Calculated properties

[r²SCAN+D3(BJ)-ATM] ZrTiZnGa in I-4m2, (100) surface, 8.3 Å film: surface energy σ = 1.9 J/m2
[DFT (r2SCAN)] ordered Mg0.25Cd0.75S0.375Se0.625 in Cm, Sb at the Mg position (site 1 of 2), sublattice concentration 1/4 (remark: doubtful: the moment doesn't fit the electron count, so bands are partly filled on this k-mesh): net spin magnetic moment per cell = 0.890 Bohr magnetons, largest on-site spin moment = 0.322 Bohr magnetons
[optB88-vdW] La2Mo2O7 in I41/amd: DOS within ~0.4 eV of EF = 0.319 states/eV per atom, spin polarisation near the Fermi level = 84.32 %, largest on-site spin moment = 1.653 Bohr magnetons
[DFT-PBEsol] ordered ScPtGa1.5Al0.5 in Cm, neutral vacant Sc site (next to 3 Al, 7 Ga and 3 Pt), 32 atoms per supercell: DOS within ~0.4 eV of EF = 0.472 states/eV per atom
[DFT (LDA)] InAu2Sb in Pmmn, (100) surface, 8.7 Å film (remark: doubtful: it includes the strain energy of another functional's geometry): surface energy σ = 1.0 J/m2
[DD-r²SCANH] orthorhombic perovskite SrHfO3 in Pnma: calculated widest DOS gap near the Fermi level EF = 6.957 eV, calculated highest occupied to lowest unoccupied eigenvalue gap = 6.957 eV; vs experiment: SrHfO3 (Pnma): band gap = 6.1 eV (film, spectroscopic ellipsometry)
[hybrid DFT (HSE06)] wurtzite BP: calculated widest DOS gap near the Fermi level EF = 1.721 eV, calculated highest occupied to lowest unoccupied eigenvalue gap = 1.721 eV; vs experiment: BP (adamantine, F-43m): band gap = 2.0 eV (300 K)
[DFT (r2SCAN)] ordered Hf0.5Zr0.5Si in P4/mmm, (110) face, slab thickness = 5.3 Å: work function Φ = 4.6 eV
[mBEEF] ordered Cd0.75Hg0.25Se0.5Te0.5 in Cmm2: calculated widest DOS gap near the Fermi level EF = 0.523 eV, calculated highest occupied to lowest unoccupied eigenvalue gap = 0.523 eV
[SCAN] BiSbGeO5 in Cm (remark: doubtful: it includes the strain energy of another functional's geometry): enthalpy of formation = -1.5 eV/atom
[DFT (r2SCAN)] barium gadolinium palladium oxide BaGd2PdO5 in P4/mbm, (101) face, slab thickness = 8.7 Å: CBM depth below vacuum = 3.1 eV
[PET-OMat-S (machine-learned potential)] Mg8Pd2Sn3 in Cmmm, neutral Mg vacancy (7-fold site), 26-atom cell, from the pure elements: ΔEf = 1.1 eV
[DFT (r2SCAN)] magnesium titanium oxide Mg2TiO4 in Pbam: a-axis lattice constant = 5.089 Å, unit-cell parameter b = 9.531 Å, c-axis lattice parameter = 2.941 Å
[rVV10] 2H-TaS2, Mo at the Ta position, sublattice concentration 1/8: energy of substitution = 0.6 eV
[hybrid DFT (HSE06)] calcium platinum oxide Ca2PtO4 in Pbam, (100) face, slab thickness = 5.7 Å: CBM depth below vacuum = 3.5 eV
[mBEEF] wurtzite ZnSe, Re at the Zn position, sublattice concentration 1/24 (remark: doubtful: it includes the strain energy of another functional's geometry): energy of substitution = 5.6 eV
[DFT (r2SCAN)] La-Y-Ru-Zn compound LaYRu2Zn in Cm, Hf at the Y position, sublattice concentration 1/6: a-axis lattice constant = 9.348 Å, unit-cell parameter b = 5.717 Å, c-axis lattice parameter = 4.301 Å, mean dopant-site bond length (CN = 15) = 3.224 Å, relative change in volume per atom = -1.135 %
[DFT (LDA)] ordered Sn0.2Ge0.8 in Cm, neutral vacant Ge site (site 8 of 8), 30 atoms per supercell: DOS within ~0.4 eV of EF = 0.234 states/eV per atom
[DFT-PBEsol] SrZnSbF in P4/nmm, neutral Sr vacancy, 32-atom cell, from the pure elements (remark: doubtful): ΔEf = 3.5 eV
[DFT (LDA)] Pb4SnSTe4 in Cm, (010) surface, 9.1 Å film: CBM depth below vacuum = 4.1 eV
[DFT (r2SCAN)] CsBiSTe in R3m (remark: doubtful): direction-averaged hole mass mh (harmonic mean) = 0.695 mₑ
[DFT (r2SCAN)] In2Al2PSb3 in P-4m2, neutral Al-on-P antisite, 32-atom cell: average outward relaxation of the first-neighbor shell around the defect = 0.065 Å, maximum change in position of a host atom = 0.085 Å
[DFT-PBEsol] CuFeCl3Br in P1, neutral vacant Br site, 24 atoms per supercell (remark: doubtful): net spin magnetic moment per cell = 0.111 Bohr magnetons, largest on-site spin moment = 3.516 Bohr magnetons
[DFT-PBEsol] zirconium titanium nitride Zr5Ti2N7 in R-3m: enthalpy of formation = -1.9 eV/atom
[SOGGA] Ba-Mg-In compound Ba3Mg2In7 in R-3m: calculated energy gap = 0.0 eV
[PET-OMat-S (machine-learned potential)] U-Co-Al compound U2Co2Al in P4/mbm: volume = 17 Å³/atom
[SevenNet-l3i5 (machine-learned potential)] lanthanum nickel iridium germanide La2Ni3IrGe4 in P-4m2, Co at the Ni position (5-fold site), sublattice concentration 1/12: energy of substitution = 0.3 eV
[hybrid DFT (HSE06)] gallium aluminum phosphide GaAl2P3 in C222_1, (110) face, slab thickness = 10.4 Å: CBM depth below vacuum = 4.5 eV
[DFT-PBEsol] hafnium aluminum nitride Hf6AlN in R-3, (11-20) face, slab thickness = 12.4 Å: DOS within ~0.2 eV of EF = 0.911 states/eV per atom
[PET-OMAD-S (machine-learned potential)] Pb2CdSeTe2 in C2/m, (110) face, slab thickness = 8.3 Å: surface energy σ = 0.3 J/m2
[DFT-PBEsol] NbPd14Ag in P4/mmm, Pt substituting for Pd (site 1 of 5), 1 in 28: energy of substitution = -0.1 eV
[DFT (r2SCAN)] Y-Zr-Cu compound YZr2Cu9 in R-3m, neutral antisite Y on the Zr sublattice, 36 atoms per supercell: DOS within ~0.4 eV of EF = 0.668 states/eV per atom